DFT results

1. Ca4HgTe4S (Immm): r2SCAN cell volume per atom 30.3 Å3/atom
2. Ba2CuInO3S (P4/nmm): r2SCAN cell volume per atom 17.8 Å3/atom
3. Pb3GeO8 (P2): PET-OMat-S (machine-learned potential) cell volume per atom 13.1 Å3/atom
4. cobalt nickel zirconium silicide (CoNiZrSi2) (F222): HSE06 cell volume per atom 13.3 Å3/atom
5. Au2PSe (R-3m): vdW-DF3-opt2 cell volume per atom 18.8 Å3/atom
6. C6FI2N3O6 (C2): r²SCAN+D3(BJ) cell volume per atom 16.2 Å3/atom
7. Ca4Cu8GaGeAs6 (I-42m): PBEsol cell volume per atom 17.0 Å3/atom
8. NiAs-type NbS (P63/mmc): r2SCAN cell volume per atom 15.6 Å3/atom [lab value: volume = 15.42 Å³/atom (diffraction)]
9. Ti-Mo-Al compound Ti3Mo2Al (P4/mmm): LDA cell volume per atom 15.2 Å3/atom
10. MgZnSe2 (P-6m2), +1% uniaxial strain along [0001]: PBEsol cell volume per atom 23.3 Å3/atom
11. Ca2MnSe3 (Cmcm), no spin: r2SCAN cell volume per atom 23.9 Å3/atom
12. Ag-Au-Sn compound AgAu2Sn (Cmc21): SevenNet-0 (machine-learned potential) (remark: doubtful: it relaxed to a cell whose proportions differ from the given one's by over 8%) cell volume per atom 20.6 Å3/atom